At the DFT (PBEsol) level, orthorhombic ReVTa (Imma, orthorhombic) shows an atomic volume of 15 Å³/atom.
According to DFT (LDA), cubic In$_4$P$_3$N (P$\bar{4}$3m, cubic) has an atomic volume of 22 Å³/atom.
At the DFT (PBE) level, tetragonal AlLa$_6$Mg (P4/mmm, tetragonal) shows a near-Fermi-level density of states (DOS, window half-width ≈ 0.2 eV) of 1.246 states/eV per atom.
According to SevenNet-0 (machine-learned potential), orthorhombic RuZrPb$_2$O$_6$ (Pmm2, orthorhombic) has a lowest zone-centre optic mode frequency (negative when imaginary) of -49.92 cm-1.
According to DFT (PBEsol), cubic AlIr$_2$W (Fm$\bar{3}$m, cubic) has a calculated band gap of 0.0 eV.
At the LDA+SOC level, orthorhombic TaTi$_3$Si$_4$ (Pmmm, orthorhombic) shows a near-Fermi-level density of states (DOS, window half-width ≈ 0.2 eV) of 0.614 states/eV per atom.
At the DFT (PBEsol) level, Cu2O (Pn-3m) (+3% uniaxial strain along [111]) (remark: without LO-TO splitting) shows a highest-frequency Γ mode without LO–TO splitting of 670 cm-1. When unstrained Cu2O (cuprite, Pn-3m) is measured, the highest zone-centre phonon is 605 cm⁻¹ (single crystal, infrared reflectance with Kramers-Kronig transformation).
According to PBE+SOC, a two-dimensional (2D) nanosheet of TaSe$_2$ has a near-Fermi-level density of states (DOS, window half-width ≈ 0.2 eV) of 0.741 states/eV per atom.
According to DFT (PBE), wurtzite ZnO (P6$_3$mc, hexagonal) (under uniaxial strain of +2% in the [0001] direction, other dimensions fixed) (remark: doubtful) has a mean electronic dielectric constant ε$_∞$ of 5.787. As measured, unstrained ZnO (P63mc) has an electronic permittivity of 3.7.
According to DFT (PBE), alpha-AlNaO$_2$ (remark: without LO-TO splitting) has a highest-frequency Γ mode without LO–TO splitting of 651 cm-1.
According to DFT (PBEsol), tetragonal NbTiSr$_2$O$_6$ (P4/mmm, tetragonal) (uniaxial strain ε = +1.5% along [100]) has a calculated band gap of 0.0 eV.
According to TPSS, InGaNSb (R3m) (remark: doubtful) has an average band velocity magnitude at E$_F$ of 4.624 10⁵ m/s.
According to AM05, tetragonal SnAs$_2$S$_2$Te$_2$ (I$\bar{4}$m2, tetragonal) has a near-Fermi-level density of states (DOS, window half-width ≈ 0.2 eV) of 0.591 states/eV per atom.
According to rVV10, orthorhombic SnO (Pmn2$_1$, orthorhombic) ((010) plane strained biaxially by +2.4%) has a d$_{max}$ from O to its first coordination shell of 2.196 Å and an out-of-plane strain ε$_⊥$ for the (010) orientation of -1.298 %.
At the rVV10 level, rhombohedral Ga$_4$InAsSb$_4$ (R3m, rhombohedral) (remark: doubtful: it includes the strain energy of another functional's geometry) shows a ΔE$_f$ of -0.1 eV atom⁻¹.
According to PBE+U, monoclinic CrAg$_2$Cs$_2$O$_4$ (C2/m, monoclinic) has a maximum local spin moment of 2.980 Bohr magnetons.